| formula | space group | case | experiment | method | remark | result |
|---|---|---|---|---|---|---|
| Sc3CrHf3N8 | R-3m | - | - | DFT-PBEsol | - | a-axis length 6.228 Å; c lattice constant 15.35 Å; volumetric mass density 8.062 g/cm3; mean nearest-neighbor separation 2.139 Å |
| alpha-diiron trioxide | R-3c | at 5 GPa | Fe2O3 (hematite, R-3c) at ambient pressure: band gap 2.2 eV | optB88-vdW+SOC | doubtful: the result may owe much to the strain of another method's geometry | calculated energy gap 0.00 eV |
| CoIr2PdGe4 | Pm | - | - | PBEsol+DMFT | - | largest long-lived d-shell local moment in the paramagnetic state 0.098 μB; maximum instantaneous local moment of a d shell 1.362 μB; m*/m_band 1.112 |
| AuPd4 | I4/mmm | - | - | DFT (r2SCAN) | - | incompressibility 178 GPa |
| Cu2CdSnSe4 | Pmm2 | +4.5% shear strain between [001] and [010] | unstrained Cu2CdSnSe4 (I-42m): band gap 0.89 eV | TM | - | calculated energy gap 0.00 eV |
| HfZrV2O8 | P422 | - | - | DFT (r2SCAN) | - | volumetric mass density 6.685 g/cm3; mean nearest-neighbor separation 1.890 Å; a-axis length 5.066 Å; c lattice constant 4.835 Å; ⟨dNN⟩ (V site, 4-fold coordination) 1.830 Å |
| Ag12In3Bi | Im-3m | -2.4% uniaxial strain parallel to [001] | - | DFT-PBEsol | - | strain energy 0.740 meV per atom; uniaxial stress (tension positive) -0.296 GPa |
| Sr5Se2S2Te | Immm | - | - | hybrid DFT (HSE06) | - | cell volume per atom 30.9 Å³ per atom |
| H4Hg2As2BrCl | Pmm2 | - | - | MACE-MPA-0+D3(BJ) (machine-learned potential) | without LO-TO splitting | top zone-centre optical mode 2122 1/cm |
| Nb4Co4SiGe3 | P-43m | - | - | DFT-PBEsol | - | volumetric mass density 7.972 g/cm3; mean nearest-neighbor separation 2.427 Å; a-axis length 5.623 Å; ⟨dNN⟩ (Nb site, 4-fold coordination) 2.435 Å |
| O3-NaScO2 | - | - | - | DSH | - | calculated minimum vertical band gap 7.982 eV |
| MgZrPdAg | F-43m | in the MgZrPdZn lattice | - | DFT (r2SCAN) | - | elastic stiffness coefficient c44 49.47 GPa; VRH Poisson's ratio 0.380; longitudinal sound speed in the polycrystalline material 4.931 km s⁻¹; transverse acoustic velocity vT in polycrystalline form 2.173 km s⁻¹; ΘD (elastic) 282.5 K |
| HfTe5 (hafnium pentatelluride) | Cmcm | in the CrTe5 lattice | - | r²SCAN+rVV10 | - | incompressibility 36 GPa |
| ZrB12 (zirconium dodecaboride) | Fm-3m | - | highest zone-centre phonon 1090 cm⁻¹ (single crystal, polarised Raman scattering) | DFT-PBEsol | without LO-TO splitting | top zone-centre optical mode 1101 1/cm |
| B2 calcium monotelluride | - | - | CaTe (Fm-3m): formation enthalpy -272.1 kJ/mol | DFT (LDA) | - | heat of formation -1.42 eV per atom |
| UFe3B2 | P6/mmm | ε_biax = +4.5% in the (0001) plane | - | DFT-PBEsol | without LO-TO splitting | top zone-centre optical mode 665 1/cm |
| Al2PAs | R3m | - | - | hybrid DFT (HSE06) | - | calculated energy gap 2.06 eV |
| CaRhCoSnSi | Imm2 | - | - | vdW-DF2 | - | heat of formation -0.48 eV per atom |
| Ti5Ni6Al | Immm | in the Ti5Ru6Al lattice | - | r²SCAN+rVV10 | - | D(E) averaged from about 0.4 eV below to about 0.4 eV above EF 0.925 states/eV per atom |
| Pb4H6Cl10Si4 | P-1 | at 1.5 GPa | - | HSE06+D3(BJ) | - | calculated minimum vertical band gap 2.667 eV |
| PbHg3Te4 | I-42m | - | - | SevenNet-0 (machine-learned potential) | - | frequency of the lowest Γ-point optical mode (negative values denote imaginary frequencies) 13.03 1/cm |
| cinnabar-type mercury monoxide | - | ε_biax = +1.5% in the (10-10) plane | - | rev-vdW-DF2 | doubtful | hole effective mass mh* harmonically averaged over directions 1.691 m0 |
| spinel NiRh2S4 | - | - | - | PBEsol+DMFT | - | largest long-lived d-shell local moment in the paramagnetic state 0.176 μB; maximum instantaneous local moment of a d shell 1.204 μB; m*/m_band 1.268 |
| Ni3AuIn2 | P6/mmm | ε_biax = -2.4% in the (0001) plane | - | DFT-PBEsol | - | D(E) averaged from about 0.2 eV below to about 0.2 eV above EF 0.793 states/eV per atom; strain energy 18.22 meV per atom; ⟨σ∥⟩ (tension positive) -7.777 GPa |